Simulation summary

Crystal; Symmetry; System; Theory; Remark; Result; measured
NaAgAl2O4; P21; -; r²SCAN+rVV10, without spin-orbit coupling, over all directions; -; mean electron mass 0.44 m_e; -
LuS2; C2/m; (001) facet; r²SCAN+rVV10; -; surface energy 0.41 J/m2; -
BiMgO3; R3; -; r²SCAN; -; "shear modulus 59 GPa; Young's modulus 152 GPa"; -
galaxite (MnAl2O4); -; -; r²SCAN+U, Reuss's bound at 300 K; -; Reuss bulk modulus at 300 K by r2SCAN+U 193.4 GPa; bulk modulus = 200 GPa (single crystal, Brillouin scattering)
orthorhombic CsPbCl3; Pnma; -; r²SCAN+rVV10; -; "shear modulus 8 GPa; Young's modulus 21 GPa"; CsPbCl3 (cubic perovskite, Pm-3m): shear modulus = 5.67 GPa (single crystal, 323 K, isotropic Hill average from single-crystal elastic constants, ultrasonic pulse)
SrZn2P2; P-3m1; -; r²SCAN; -; volume 20.5 Å³/atom; -
Cs2LiPO4; Cmc21; -; r²SCAN; -; "electronic permittivity 2.65; lowest optical vibration at Γ 46 cm⁻¹; highest vibration at Γ, with the longitudinal shift 1065 cm⁻¹"; -
Ca2Y3Te4F2; P-3m1; -; r²SCAN+rVV10, from the optical spectrum; -; plasma energy of the free electrons 3.32 eV; -
Rb3NaLuTaO6; C2; -; r²SCANh; -; energy of formation -2.57 eV/atom; -
BeGeB22As24; P-42m; -; r²SCAN+rVV10; -; "shear modulus 126 GPa; Young's modulus 288 GPa"; -
B2 IrAl; Pm-3m; wavelength: 633, thickness: 10; r²SCAN; -; "yellowness b* 4; chroma C* 5; share of sunlight that a flat surface absorbs 49 %; transmittance of daylight through a film 10 nm thick 34 %; width of the hyperbolic range of photon energy 0.00 eV; contrast of the reflectance between polarisations at 633 nm 0 points"; -
Rh4NbV3O16; P1; -; r²SCAN+U; -; volume 10.5 Å³/atom; -
TiTaVO6; P-421m; -; r²SCAN; without LO-TO splitting; top optical phonon 833 cm-1; -
Sc4ZrAu5; P4/m; (111) facet; r²SCAN; -; work function 3.69 eV; -
NaGdTiMoO6; P21; -; r²SCAN+U; without LO-TO splitting; top optical phonon 765 cm-1; -
LaZn2NbN4; P3121; -; r²SCAN with independent particles and HSE06's gap; -; "Abbe number 14.1; spread of the onset of absorption between polarisations 0.01 eV; electronic permittivity by independent particles 6.82; limiting solar efficiency of a film 500 nm thick 1.7 %; absorption coefficient at 589 nm 0.00 per μm"; -
NaLiYScSeS3; R3m; -; r²SCAN; -; energy of formation -2.00 eV/atom; -
VO2F; Cc; -; r²SCAN; -; "electronic permittivity 4.14; lowest optical vibration at Γ 89 cm⁻¹; highest vibration at Γ, with the longitudinal shift 1030 cm⁻¹; mean frequency of the polar vibrations 173 cm⁻¹"; -
Co3BeSi4; R-3m; -; linear response in r²SCAN; -; electron-phonon coupling λ in r2SCAN 0.39; -
Ra3GaN3; Cmcm; -; r²SCAN; -; net moment 0.00 μB/atom; -
YCu2O4; I41/a; -; r²SCAN+U; -; volume 10.9 Å³/atom; -
Na8InGa17(N3)8N18; Pm; -; r²SCAN, on the structure from r²SCAN, of the electrons alone, at long wavelengths; -; "refractive index in r2SCAN 1.972; birefringence in r2SCAN 0.181"; -
GeSbSe; C2/m; -; r²SCAN+rVV10; -; "lattice thermal conductivity along a at 300 K by the Boltzmann equation in r2SCAN 1.23 W/(m K); lattice thermal conductivity along b at 300 K by the Boltzmann equation in r2SCAN 5.80 W/(m K); lattice thermal conductivity along c at 300 K by the Boltzmann equation in r2SCAN 2.49 W/(m K); free path beyond which half of the heat is carried at 300 K by the Boltzmann equation in r2SCAN 25.3 nm; mean lattice thermal conductivity with one isotope of each element at 300 K by the Boltzmann equation in r2SCAN 3.24 W/(m K); share of the heat-carrying phonons' scattering that is by four-phonon collisions at 300 K by the Boltzmann equation in r2SCAN 19.3 %"; -
Sr5Rh2Pd2Ge4H5F; I-4m2; -; r²SCAN; -; ratio of the middle to the lowest plasma frequency 9.8; -
CsSn2I5; C2/m; -; r²SCAN, of the electrons alone, at long wavelengths; -; "birefringence 0.479; refractive index 2.702"; -
Pb4MnTi3O12; I4mm; -; r²SCAN; the magnetic order is undecided; net moment 0.15 μB/atom; -
Ni2(AsO4)Cl; I41/amd; -; r²SCAN; -; theoretical least direct gap 2.30 eV; -
Zn2Sn2As3P; C2; -; Boltzmann equation in r²SCAN+rVV10; -; "share of the lattice thermal conductivity that is tunnelling between modes at 300 K by the Boltzmann equation in r2SCAN 1.00 %; ratio of the best direction's lattice thermal conductivity to the worst's at 300 K by the Boltzmann equation in r2SCAN 1.11; lattice thermal conductivity in its worst direction at 300 K by the Boltzmann equation in r2SCAN 17.53 W/(m K); mean width of the phonons, as a share of their frequency, at 300 K by the Boltzmann equation in r2SCAN 1.10 %; mean lattice thermal conductivity at 300 K by the Boltzmann equation in r2SCAN 18.55 W/(m K)"; ZnSnP0.5As1.5 (alloy, I-42d): thermal conductivity = 2.8 W/(m K) (300 K, flash thermal diffusivity)
KNa2Pb3Mg3In3Se12; Imma; -; r²SCAN; -; "shear modulus 29 GPa; Young's modulus 74 GPa"; -
IrPTe; P213; -; HSE; -; theoretical least direct gap 2.23 eV; -
HgSe2; P3121; -; r²SCAN; -; bulk modulus 17 GPa; -
Cu3AgP8; P1; (100) facet; r²SCAN; -; surface energy 0.45 J/m2; -